Computed values

1. Cs2PbO3 in Cmc21, at 1 GPa: PBEsol (remark: without LO-TO splitting) top zone-centre optical mode 576 cm^-1
2. monoclinic Ti<sub>3</sub>PtAl<sub>4</sub> in Pm: WC mean density of states in a window of roughly ±0.2 eV centred on E<sub>F</sub> 0.672 states/eV per atom
3. MoSe<sub>2</sub>, 2D sheet: PBEsol CBM depth below vacuum 3.77 eV
4. cubic ordered Si<sub>0.5</sub>Sn<sub>0.5</sub> in F-43m: PBE (remark: doubtful: it includes the strain energy of another functional's geometry) formation energy from the elements 0.16 eV atom⁻¹
5. cubic ordered InP<sub>0.25</sub>As<sub>0.75</sub> in P-43m, +1.6% uniaxial strain along [111]: MS2 (remark: doubtful: the gap is so narrow that the bands may be crossed or inverted) theoretical band gap E<sub>g</sub> 0.13 eV
6. cubic NbC in Fm-3m, on the lattice of ZrC: PBEsol mean density of states in a window of roughly ±0.2 eV centred on E<sub>F</sub> 0.429 states/eV per atom, mean Fermi velocity ⟨v<sub>F</sub>⟩ 7.183 10⁵ m/s
7. WMoO6, sheet, +2% uniaxial strain in its plane, at right angles to a shortest lattice vector: WC harmonic average of the effective mass of holes over crystal directions 1.284 mₑ
8. tetragonal Ba<sub>2</sub>CeWS<sub>6</sub> in P4/mmm: SevenNet-0 (machine-learned potential) cell volume per atom 26.5 Å³/atom
9. Cd4CBr4 in I4/mmm: SevenNet-l3i5 (machine-learned potential) second-order elastic constant C<sub>11</sub> 49.02 GPa, second-order elastic constant C<sub>12</sub> 71.34 GPa, second-order elastic constant C<sub>13</sub> 37.98 GPa, second-order elastic constant C<sub>33</sub> 81.45 GPa, second-order elastic constant C<sub>44</sub> -3.27 GPa
10. Y2TaPO8 in Cm: HSEsol theoretical band gap E<sub>g</sub> 4.25 eV
11. MgIn3 in Pm-3m: PBEsol formation energy from the elements -0.06 eV atom⁻¹
12. trigonal AlGa<sub>2</sub>As<sub>3</sub> in P3m1: r2SCAN polycrystalline transverse sound velocity 3.132 km/s, Debye temperature from elastic constants 364.6 K
13. monoclinic Ti<sub>4</sub>NbN<sub>5</sub> in C2/m, +2% biaxial strain in the (010) plane, other dimensions held: GFN1-xTB (tight binding) total energy per atom referenced to zero strain 11.94 meV atom⁻¹, mean in-plane normal stress in the tension-positive convention 9.757 GPa
14. monoclinic TaW<sub>2</sub>Mo in P2/m: SevenNet-0 (machine-learned potential) lowest zone-centre optic mode frequency (negative when imaginary) 74.78 cm^-1
15. monoclinic TiRuNi<sub>2</sub>Si<sub>8</sub> in P2/m, at 4 GPa: r2SCAN lattice parameter a 6.198 Å, b-axis length 3.740 Å, c-axis lattice parameter 7.447 Å, ρ 4.893 g/cc, mean NN distance 2.322 Å
16. monoclinic Rb<sub>3</sub>TaNb<sub>2</sub>O<sub>9</sub> in Cm, on the lattice of K3TaNb2O9: HSE06@PBE theoretical smallest valence-to-conduction band gap at the same k-point 4.118 eV
17. zinc-blende ZnS in F-43m, at 6 GPa: PBE low-frequency dielectric constant 8.5 [measured: ZnS (β, F-43m) at ambient pressure: static permittivity 8.3]
18. tetragonal ordered Sc<sub>0.75</sub>Ga<sub>0.25</sub>N in P4/mmm: LDA cell volume per atom 10.6 Å³/atom
19. LuF3 in P-3m1, -1.2% uniaxial strain along [0001]: PBE+D3 cell volume per atom 14.0 Å³/atom
20. hexagonal ordered W<sub>0.25</sub>Mo<sub>0.75</sub>Ru in P-6m2: MACE-MPA-0 (machine-learned potential) bulk modulus B 276 GPa
21. monoclinic ordered Zr<sub>0.5</sub>Hf<sub>0.5</sub>Si in P2<sub>1</sub>/m: vdW-DF-cx mean density of states in a window of roughly ±0.2 eV centred on E<sub>F</sub> 0.236 states/eV per atom
22. α-Si<sub>3</sub>N<sub>4</sub>, -1% biaxial strain in the (11-20) plane: PET-OMAD-S (machine-learned potential) total energy per atom referenced to zero strain 2.974 meV atom⁻¹, mean in-plane normal stress in the tension-positive convention -4.526 GPa
23. tetragonal SrAl<sub>2</sub>PbO<sub>6</sub> in P4/mmm: PBE cell volume per atom 11.2 Å³/atom
24. antiperovskite Sc<sub>3</sub>InN, +0.5% biaxial strain in the (001) plane: PBE cell volume per atom 18.0 Å³/atom [measured: unstrained Sc3InN (Pm-3m): volume 17.60 Å³/atom (diffraction)]
25. cubic CoNiSi in F-43m, on the lattice of PtNiSi: LDA mean density of states in a window of roughly ±0.2 eV centred on E<sub>F</sub> 1.866 states/eV per atom, mean Fermi velocity ⟨v<sub>F</sub>⟩ 1.725 10⁵ m/s, spin polarization near the Fermi level -68.47 %, maximum local spin moment 1.377 Bohr magnetons
26. trigonal Ge<sub>6</sub>O in P-31c: PBE cell volume per atom 17.9 Å³/atom
27. tetragonal Mg<sub>2</sub>Cu<sub>5</sub> in I4/mmm, +3% biaxial strain in the (001) plane, other dimensions held: optB88-vdW mean density of states in a window of roughly ±0.2 eV centred on E<sub>F</sub> 0.334 states/eV per atom
28. orthorhombic ordered Ga<sub>0.75</sub>Al<sub>0.25</sub>As in Amm2, at 6 GPa: PET-OMat-S (machine-learned potential) cell volume per atom 21.9 Å³/atom
29. trigonal WTi<sub>3</sub>CN<sub>3</sub> in P3m1, +0.5% uniaxial strain along [11-20]: PBE lattice parameter a 2.932 Å, c-axis lattice parameter 10.96 Å, ρ 7.741 g/cc, mean NN distance 2.135 Å, smallest first-neighbour distance of carbon 2.107 Å, longest C–neighbour distance in the first coordination sphere 2.189 Å
30. orthorhombic ordered Hf<sub>2.5</sub>Zr<sub>2.5</sub>Pt<sub>3</sub> in Amm2, +1.5% biaxial strain in the (001) plane: PBEsol cell volume per atom 19.3 Å³/atom
31. cubic MnTe in Fm-3m: SevenNet-l3i5 (machine-learned potential) (remark: not the ground state; without LO-TO splitting) top zone-centre optical mode 131 cm^-1 [measured: MnTe (F-43m): highest zone-centre phonon 190 cm⁻¹ (film, 17 K, Raman scattering)]
32. trigonal ordered Sn<sub>0.25</sub>Si<sub>0.25</sub>Ge<sub>0.5</sub> in P3m1, +3.6% uniaxial strain along [1-100], other dimensions held: LDA theoretical band gap E<sub>g</sub> 0.00 eV